We ran r2SCAN on Rb<sub>3</sub>Ti<sub>3</sub>O<sub>20</sub>P<sub>5</sub> in Pca2<sub>1</sub>, #29 and found that its volume is 13.9 Å³/atom.
We ran PBE on HgGdCsSe<sub>3</sub> in Cmcm, #63 and found that its formation enthalpy is -1.26 eV atom⁻¹.
We ran revPBE+D3 on B1 rubidium chloride and found that its TO phonon frequency at Γ is 109 cm-1. Experimentally, RbCl (Fm-3m) has a zone-centre TO phonon of 116 cm⁻¹ (infrared reflectivity oscillator fit).
We ran r²SCAN0 on rock-salt europium telluride and found that its elastic tensor component C<sub>33</sub> is 90.1 GPa, its elastic tensor component C<sub>44</sub> is 17.1 GPa and its elastic tensor component C<sub>66</sub> is 17.1 GPa. Experiment gives it a C44 of 16.3 GPa (single crystal, 77.6 K, ultrasonic velocities).
When B2 IrLu in Pm-3m, #221 is calculated with RPBE, the Ir spin magnetic moment m<sub>s</sub> is 0.00 Bohr magnetons.
We ran DD-RSH-CAM on tetragonal AuCsBr3 perovskite (r2SCAN+rVV10 optimized structure) (remark: without spin–orbit coupling, which may invert its bands) and found that its calculated band gap E<sub>g</sub> is 0.83 eV. Experimentally, AuCsBr3 (I4/mmm) has a band gap of 1.6 eV.
When A15 trimolybdenum silicide is calculated with AM05, the unit-cell parameter a is 4.853 angstrom. In the lab, it shows a = 4.89 Å (cubic).
When diopside (calcium magnesium metasilicate) is calculated with BLYP, Reuss's bound, as under hydrostatic pressure, the bulk modulus B is 83 GPa. Experimentally, it has a bulk modulus of 114 GPa (diopside, 300 K).
We ran vdW-DF-cx on Cs<sub>5</sub>P<sub>5</sub>Se<sub>12</sub> in P-4, #81 and found that its volume is 32.3 Å³/atom. Experiment gives it a volume of 33.46 Å³/atom (292 K, diffraction).
When ytterbium orthovanadate in I4<sub>1</sub>/amd, #141 is calculated with PBEsol (remark: without LO-TO splitting), the highest Γ-point phonon frequency is 891 cm-1. As measured, YbVO4 (I41/amd) has a highest zone-centre phonon of 898 cm⁻¹ (Raman).
When double perovskite TaYbBa<sub>2</sub>O<sub>6</sub> is calculated with PBE0, the volume is 14.8 Å³/atom. Measurements on TaYbBa2O6 (Fm-3m) find a volume of 14.77 Å³/atom (diffraction).
We ran SCAN on cadmium stannate in Pbam, #55 and found that its formation enthalpy is -1.52 eV atom⁻¹.
We ran optB86b-vdW on pyrite-type nickel diselenide and found that its formation enthalpy is -0.27 eV atom⁻¹. As measured, it has a formation enthalpy of -26 kcal/mol (298 K).
We ran r²SCANh on Fe3Al2Si3O12 in Ia-3d and found that its calculated minimum direct band gap is 2.61 eV.
We ran HSE06+D3 on antifluorite rubidium oxide and found that its calculated minimum direct band gap is 3.73 eV.
We ran r²SCAN0 on α-manganese sulfate and found that its calculated minimum direct band gap is 7.66 eV.
We ran HSEsol on antifluorite Na2S in Fm-3m and found that its bulk modulus B is 31 GPa. Measurements on Na2S (Fm-3m) find a bulk modulus of 49.4 GPa (antifluorite).
We ran AM05 on OsCa<sub>3</sub>LiO<sub>6</sub> in R-3c, #167 and found that its Os spin magnetic moment m<sub>s</sub> is 1.15 Bohr magnetons. Experiment gives it an ordered moment of 2.2 μB (for Os, neutron powder diffraction).
When chalcopyrite CuGaSe2 in I-42d is calculated with PBE0, the volume is 22.1 Å³/atom. Experimentally, it has a volume of 21.76 Å³/atom (293 K, diffraction).
We ran SCAN on In<sub>3</sub>La in Pm-3m, #221 and found that its longitudinal sound speed c<sub>l</sub> is 3.57 km s⁻¹, its shear-wave speed is 1.98 km s⁻¹ and its characteristic Debye temperature Θ is 219 K. As measured, In3La (Pm-3m) has a Debye temperature of 194 K (calorimetric, specific heat at 1.5-4.2 K).
We ran optB86b-vdW on gray arsenic and found that its unit-cell parameter a is 3.799 angstrom and its lattice parameter c is 10.489 angstrom. When it is measured, a = 3.76, c = 10.555 Å (arsenic structure, 299 K, X-ray diffraction).
We ran r²SCANh on Yb in Fm-3m and found that its characteristic Debye temperature Θ is 123 K. Experimentally, Yb (α, P63/mmc) has a Debye temperature of 117.6 K (calorimetric, value at 0 K).
When SnVRh<sub>2</sub> in I4/mmm, #139 (geometry: r2SCAN) is calculated with RPA (remark: from white Sn), the formation enthalpy is -0.49 eV atom⁻¹.
We ran HSEsol on Heusler AlHfNi<sub>2</sub> in Fm-3m, #225 and found that its net spin moment is 0.15 Bohr magnetons per atom.